Simulation summary

We ran PBEsol+D3(BJ) on Li2CdSnS4 (I-42m) (-3% biaxial strain in the (001) plane) and found that its volume is 21.1 Å³/atom. Measurements on unstrained Li2CdSnS4 (Pmn21) find a volume of 22.48 Å³/atom (296 K, diffraction).
When tetragonal Ni₄Ag₄Ge (I4/mmm) is calculated with PBEsol, the volume is 13.7 Å³/atom.
When monoclinic ordered WNbTe₂.₅Se₁.₅ (Pm) is calculated with optB88-vdW, the volume is 25.8 Å³/atom.
We ran TPSSh on rhombohedral K₃YI₆ (R3̄) and found that its volume is 50.0 Å³/atom.